Calculated properties

Formula  Space group  System  Method  Remark  Magnetic moment [μB per atom]  lab value
Mn3GeO4  Cm  -  rev-vdW-DF2  -  1.66  -
Co  Fm-3m  -  LDA  -  1.51  saturation moment per atom = 1.7 μB (fcc, bulk phase value)
vanadium(III) oxybromide  -  2D sheet, strained -0.75% along both in-plane axes  BLYP  -  0.67  -
Pb2FeNbO6  P4/mmm  biaxially strained by +0.8% in the (001) plane  SCAN  -  0.49  -
α-MnS  Fm-3m  at 6 GPa  HSEsol  not the ground state; doubtful  2.48  -
MnSe  P63mc  -  RPBE  not the ground state  2.50  -
Sc2Cr4O9  Pbam  -  PBE+U  -  0.00  -
YFe3  R-3m  uniaxial strain ε = -0.75% along [0001]  r²SCAN  -  1.63  unstrained YFe3 (R-3m): net moment = 1.22 μB/atom (at a low temperature)
NbV2Co4B7  Cmcm  -  GGA-PBE  -  0.06  -
VSnTe4  P3m1  -  rVV10  -  0.26  -
Y3MnCo  Pnnm  -  GGA-PBE  -  0.42  -
MgCdCu2O4  Pm  Pm ordered phase, 46% dissimilar pairs  GGA-PBEsol  -  0.16  -